Task: estimate the r2SCAN result for K2Nb3Se6 (space group P63/mcm).
Answer: formation energy per atom -1.2 eV atom⁻¹

Task: estimate the r2SCAN result for SnZr3O (space group #63).
Answer: formation energy per atom -1.4 eV atom⁻¹

Task: estimate the r2SCAN result for Ti2CN (space group P4/mmm).
Answer: formation energy per atom -1.5 eV atom⁻¹

Q: What does r²SCAN+rVV10 give for In5Cd2Pt4Cs (space group #129)?
A: The formation energy per atom is -0.4 eV atom⁻¹.

Task: estimate the r2SCAN result for Mg2HfTiN4 (space group Cm).
Answer: formation energy per atom -1.6 eV atom⁻¹

Task: estimate the r2SCAN result for MgLi4Ge2TeSe6 (space group #9).
Answer: formation energy per atom -1.0 eV atom⁻¹

Q: What does r²SCAN+rVV10 give for ScAg3Sb2S6 (space group #148)?
A: The formation energy per atom is -0.6 eV atom⁻¹.

Q: What does r2SCAN give for Ca2Mg6ZnN6 (space group P63/mmc)?
A: The formation energy per atom is -0.9 eV atom⁻¹.

Q: What does rev-vdW-DF2 give for 3R-TaS2 (space group #160)?
A: The formation energy per atom is -1.1 eV atom⁻¹.
Experiment gives TaS2 (P63/mmc) a formation enthalpy of -354 kJ/mol, or -1.223 eV/atom (powder, Kubaschewski's thermochemical tables).

Task: estimate the r2SCAN result for Nb3Ge (space group #1).
Answer: formation energy per atom -0.3 eV atom⁻¹

Task: estimate the r2SCAN result for Fe4CaSi2 (space group #136) (spin-unpolarized).
Answer: formation energy per atom 0.1 eV atom⁻¹

Task: estimate the r²SCAN+rVV10 result for Nb3Tl5Se6 (space group #157).
Answer: formation energy per atom -0.7 eV atom⁻¹

Task: estimate the r2SCAN result for VO2(M1) (space group #14).
Answer: formation energy per atom -2.6 eV atom⁻¹
In the lab, it shows a formation enthalpy of -341.2 kcal/mol for V2O4 (monoclinic distorted rutile, 298.15 K).

Q: What does r²SCAN+rVV10 give for Cd3MgS4 (space group #63)?
A: The formation energy per atom is -1.0 eV atom⁻¹.

Task: estimate the r2SCAN result for pyrite-type PtP2 (space group #205).
Answer: formation energy per atom -0.8 eV atom⁻¹

Task: estimate the r2SCAN result for Mn2Fe3As4 (space group P42/m).
Answer: formation energy per atom -0.2 eV atom⁻¹